First-principles data

When Ge on the As site (GeAs) (site 4 of 4) in triclinic BiAs2S4 (space group P1, No. 1) (1 out of 8) is calculated with r2SCAN+D3(BJ)-ATM, the substitutional energy is 0.52 eV.
We ran DFT (r2SCAN) on Ba3In2As4 (space group C2/m) and found that its cell volume per atom is 32.0 Å3/atom.
When Ti on the Sn site (TiSn) in rhombohedral CaBi2SnO6 (space group R3, No. 146) (1 out of 4) is calculated with DFT (r2SCAN), the cell parameter a is 5.865 Å, the cell parameter along the c axis is 14.75 Å, the average bond length at the dopant site (6 nearest neighbors) is 2.009 Å and the relative change in volume per atom is -1.249 %.
When a neutral Sb vacancy (site 4 of 4) in Ga5AlAs2Sb4 (space group Cm) (36-atom cell) is calculated with DFT (r2SCAN), the average nearest-neighbor outward relaxation at the defect site is -0.309 Å and the greatest distance moved by any host atom is 0.649 Å.
When neutral interstitial Se (Se_i) in trigonal HfPt4Se10 (space group P-3m1, No. 164) (45-atom supercell, elemental reference states) is calculated with r2SCAN+D3(BJ), the formation enthalpy is 1.41 eV.
We ran DFT (r2SCAN) on a neutral vacancy on the Pt sublattice (VPt) in orthorhombic iron platinum (FePt) (space group Pmma, No. 51) (Fe-rich case, periodic cell with 32 atoms) and found that its formation enthalpy is 1.58 eV.
We ran r2SCAN+D3(BJ) on Zr2Ti3VN8 (space group Cm) (remark: doubtful: the cell and its end members may not have kept one structure) and found that its energy of mixing ΔE_mix (reference states: ZrTi2N4 and ZrV2N4, both in space group Cmcm) is -12.88 meV atom⁻¹.
When Ir2HgO6 (space group P-31m) is calculated with PBEsol+SOC, the DOS within ~0.4 eV of E_F is 0.645 states/eV per atom and the highest spin magnetic moment among all atomic sites is 0.022 Bohr magnetons.
We ran hybrid DFT (HSE06) on Se on the P site (SeP) (next to 4 In) in tetragonal ordered In0.8Al0.2P0.8Sb0.2 (space group I-4m2, No. 119) (1 out of 12) (remark: doubtful: it includes the strain energy of another functional's geometry) and found that its substitutional energy is 0.45 eV.
When neutral Ca on the Y site (CaY) in tetragonal CaY2SnN (space group P4/mmm, No. 123) (30 atoms/cell) is calculated with hybrid DFT (HSE06), the DOS within ~0.4 eV of E_F is 0.314 states/eV per atom.
We ran PET-OMAD-S (machine-learned potential) on monoclinic In3GaAl2As2P4 (space group Cm, No. 8) and found that its bulk modulus is 68 GPa.
We ran DFT (r2SCAN) on CdHgZn2Se4 (space group Pm) and found that its cell volume per atom is 25.7 Å3/atom.
When trigonal Ni6BSi2 (space group P31m, No. 157) is calculated with DFT (LDA), the DOS within ~0.4 eV of E_F is 0.483 states/eV per atom.
When monoclinic Cr9LiSi17 (space group C2, No. 5) is calculated with GAM (remark: doubtful: the moment doesn't fit the electron count, so bands are partly filled on this k-mesh), the highest spin magnetic moment among all atomic sites is 0.444 Bohr magnetons.
When a (001)-oriented monoclinic Ca2BiF surface (space group P21/c, No. 14) (film thickness 6.9 Å) is calculated with DFT (r2SCAN), the electron affinity (EA) is 2.19 eV.
We ran DFT (r2SCAN) on neutral Sb on the Ru site (SbRu) in cubic HfRuSb (space group F-43m, No. 216) (24-atom supercell, elemental reference states) and found that its formation enthalpy is 0.74 eV.
We ran HISS on a (100)-oriented monoclinic AgIn surface (space group P21/m, No. 11) (film thickness 13.0 Å) and found that its work function is 4.06 eV.
We ran SevenNet-l3i5 (machine-learned potential) on orthorhombic Fe5Ni6Cu (space group Cmmm, No. 65) and found that its lowest optical-branch frequency at the BZ center (negative for an imaginary mode) is 109.4 1/cm.
We ran hybrid DFT (HSE06) on hexagonal VNi3 (space group P63/mmc, No. 194) (remark: doubtful: it includes the strain energy of another functional's geometry) and found that its ΔE_f is -0.09 eV atom⁻¹.
When a (001)-oriented tetragonal TiV surface (space group P4/nmm, No. 129) (film thickness 12.9 Å) is calculated with HISS, the DOS within ~0.2 eV of E_F is 0.992 states/eV per atom.
We ran DFT (r2SCAN) on monoclinic Al3GaBP5 (space group Cm, No. 8) and found that its isotropic aggregate V_P is 7.974 km s⁻¹, its aggregate shear-wave velocity V_S is 4.666 km s⁻¹ and its Debye temperature from elastic wave velocities is 582.5 K.
We ran optB88-vdW on a (10-10)-oriented hexagonal HfNiGa surface (space group P-62m, No. 189) (film thickness 17.6 Å) and found that its work function is 4.22 eV.
When a nanosheet of monoclinic InSbS (space group C2/m, No. 12) (thickness 1 layer) is calculated with mTASK, the E_vac − E_VBM is 5.48 eV.
When Mn on the Ti site (MnTi) in tetragonal dimagnesium titanate (Mg2TiO4) (space group P4122, No. 91) (1 out of 4) is calculated with hybrid DFT (HSE06), the substitutional energy is 4.67 eV.
When the (0001) surface of Te (space group P3121) (6.0 Å film) is calculated with hybrid DFT (HSE06), the E_vac − E_VBM is 5.99 eV. In experiments on Te (P3121), the ionisation energy is 4.9 eV (photoemission threshold).
We ran PET-OMat-S (machine-learned potential) on the (11-20) surface of In2Ga2PSb3 (space group P3m1) (10.8 Å film) and found that its surface energy γ is 0.33 J/m^2.
When Cl on the C site (ClC) in cubic silver tetracyanoborate (AgBC4N4) (space group P-43m, No. 215) (Cl doping level: 6.25%) is calculated with DFT (r2SCAN), the net spin magnetisation per cell is 1 Bohr magnetons and the highest spin magnetic moment among all atomic sites is 1.040 Bohr magnetons.
When a nanosheet of orthorhombic MoSSe (space group Pmma, No. 51) (thickness 1 layer) is calculated with HSE06+D3, the computed bandgap energy is 2.12 eV. Experimentally, MoSSe (P3m1) has an optical gap of 1.68 eV (film, 1 layer, photoluminescence).
We ran DFT-PBEsol on Sb on the Au site (SbAu) in L10 AuCu (1 out of 16) and found that its substitutional energy is 0.47 eV.
When a neutral Au-on-Sc antisite in ScNi2Au (space group P4/mmm) (32-atom cell) is calculated with DFT-PBEsol, the DOS within ~0.4 eV of E_F is 0.330 states/eV per atom.
When a thin (110)-oriented layer of Pt3Pd2 (parent-cubic {100} orientation, thickness of about 8 Å, with replacement of the outermost palladium by nickel) is calculated with HISS, the computed bandgap energy is 0.00 eV.
We ran DFT-PBEsol on Si on the Ga site (SiGa) (site 4 of 4) in orthorhombic ordered GaP0.875As0.125 (space group Fmm2, No. 42) (1 out of 24) (remark: doubtful) and found that its substitutional energy is 1.31 eV.